Calculations on LiMnS2 in I41/amd with r²SCAN yield a volume of 16.1 Å³/atom.

Calculations on tetragonal Li₄PdH₄ in P4/nmm, tetragonal with r²SCAN yield an energy of formation of -0.46 eV/atom.

Experiment gives CdIn2Se4 (phase not stated) an electron mass of 0.15 m_e. With r²SCAN, we obtain for spinel cadmium indium selenide a mean electron mass of 0.08 m_e.

With HSE06, we obtain for monoclinic Hg₂MoTe₂O₈ in C2/c, monoclinic a calculated band gap with spin-orbit coupling of 4.40 eV and an energy above competing phases of 17 meV/atom.

Calculations on rhombohedral SrLaSn₂As₃ in R3m, rhombohedral with r2SCAN+rVV10 yield a density of 5.80 g/cm³, an energy above competing phases of 30 meV/atom and a cohesive energy of 4.15 eV/atom.

Calculations on trigonal Na₂Al₂Sb₂O₇ in P3̄m1, trigonal with r²SCAN yield a mean electron mass of 0.67 m_e.

With r2SCAN+rVV10, we obtain for tetragonal HoZrSb in I4/mmm, tetragonal a volume of 24.8 Å³/atom.

Calculations on Cd2SiO4 in I-4 with HSE06 yield a calculated band gap of 3.18 eV.

When ZnGa2Se4 (defect chalcopyrite, I-4) is measured, the density is 5.21 g/cm³ (structure uncertain). When ZnGa2Se4 (defective stannite, I-42m) is measured, the band gap is 2.44 eV (single crystal, 0 K, temperature-dependent optical absorption). With HSE06+D3, we obtain for ZnGa2Se4 in C2/m a calculated least direct gap of 1.85 eV, a density of 5.51 g/cm³ and an energy above competing phases of 75 meV/atom.

With PBEsol, we obtain for cubic RhIrAl₂ in Fm3̄m, cubic a density of 10.94 g/cm³ and a states at Fermi level of 0.32 per eV per atom.

Calculations on tetragonal Zr₂SnH in I4/mcm, tetragonal with r²SCAN yield a plasma energy in r2SCAN of 3.41 eV, a resistivity at 300 K of a square wire 8 nm wide in r2SCAN of 26.0 μΩ cm, a phonon-limited resistivity at 77 K by Ziman's formula in r2SCAN of 7.40 μΩ cm, a rise of the phonon-limited resistivity with temperature at 300 K in r2SCAN of 0.36 % per K, a Drude lifetime of the electrons at 300 K in r2SCAN of 9.8 fs and a ratio of the highest to the lowest resistivity by direction of 4.22.

Experimentally, ScPO4·2H2O (P21/c) has a density of 2.36 g/cm³ (kolbeckite). With r²SCAN, we obtain for ScPO4·2H2O in P21/c a density of 2.35 g/cm³, an energy above competing phases of 3 meV/atom and a cohesive energy of 4.92 eV/atom.

Calculations on tetragonal BeB₂C₂ in I4/mcm, tetragonal with PBE yield a net moment of 0.00 μB/atom.

With r2SCAN+rVV10, we obtain for CsBaBi in P63/mmc a net moment of 0.00 μB/atom.

Calculations on tetragonal SrIrGe₃ in I4mm, tetragonal with r²SCAN yield a volume of 20.3 Å³/atom.

In the lab, BaGeF6 (R-3m) shows a volume of 13.63 Å³/atom (diffraction). With r²SCAN, we obtain for rhombohedral barium hexafluorogermanate (BaGeF₆) in R3̄m, rhombohedral a volume of 13.8 Å³/atom.

Calculations on pilsenite (Bi4Te3) in R-3m with r2SCAN+rVV10 yield an energy of formation of -0.20 eV/atom.

Calculations on rhombohedral ThVN₃ in R3c, rhombohedral with HSE06, on the structure from r2SCAN yield an electronic permittivity in HSE06 of 11.99.

With r²SCAN, we obtain for BaBeGeO4 in I-4 (remark: without LO-TO splitting) a top optical phonon of 869 cm-1.

With PBEsol, we obtain for trigonal Na₂BaHgSb₂ in P3m1, trigonal a mean linear thermal expansion at 300 K in the full quasi-harmonic approximation by PBEsol of 28.0 10⁻⁶/K, a share of the other modes' expansion at 300 K that stiffening modes cancel, by PBEsol of 0.0 % and an adiabatic warming under pressure at 300 K by PBEsol of 15.4 K/GPa.

With r²SCAN, we obtain for rhombohedral CrTiN₂ in R3̄m, rhombohedral a density of 5.79 g/cm³, an energy above competing phases of 29 meV/atom, a cohesive energy of 5.81 eV/atom and a states at Fermi level of 0.25 per eV per atom.

With a calculation of effective masses (r2SCAN on HSE06+D3's structure, without spin-orbit coupling), we obtain for In2AlAsSe3 in P3m1 a hole mass in the lightest direction of 0.61 mₑ, a holes' distance to the next band at their edge of 0.00 eV, an electrons' least distance to the next band, among the states near their edge of 1.42 eV and a holes' least distance to the next band, among the states near their edge of 0.00 eV.

Calculations on TlOCN in Ima2 with r²SCAN yield a density of 5.77 g/cm³, an energy above competing phases of 90 meV/atom and a cohesive energy of 4.86 eV/atom.

With r2SCAN+rVV10, we obtain for BaSnS2 in P21/c an energy of formation of -1.49 eV/atom.